According to HSE06+D3, AlSBr in Pmn21 (on the lattice of GaSBr) (remark: without LO-TO splitting) has a highest zone-center phonon of 483 cm⁻¹.
At the DFT (PBEsol) level, TiNbSnC in P-6m2 (remark: without LO-TO splitting) shows a highest zone-center phonon of 635 cm⁻¹.
According to N12, SiSe2 in P6322 (remark: without LO-TO splitting) has a highest zone-center phonon of 440 cm⁻¹. Measurements on SiSe2 (bulk chain structure of edge-sharing tetrahedra, Ibam) find a highest zone-centre phonon of 515 cm⁻¹ (Raman).
At the r2SCAN+rVV10 level, Sr2NiI6 in C2/m (remark: without LO-TO splitting) shows a highest zone-center phonon of 218 cm⁻¹.
At the hybrid DFT (HSE06) level, CaCdOTe in P6_3mc (remark: without LO-TO splitting) shows a highest zone-center phonon of 530 cm⁻¹.
According to DFT (PBEsol), Mg2Co3In in Cmmm (on the lattice of Mg2Rh3In) (remark: doubtful; without LO-TO splitting) has a highest zone-center phonon of 282 cm⁻¹.
According to DFT (r2SCAN), Al4BAs4Sb in R3m (remark: without LO-TO splitting) has a highest zone-center phonon of 623 cm⁻¹.
According to PET-OMAD-S (machine-learned potential), La2TaNbSe8 in C2 (in the unit cell of Lu2TaNbSe8) (remark: without LO-TO splitting) has a highest zone-center phonon of 275 cm⁻¹.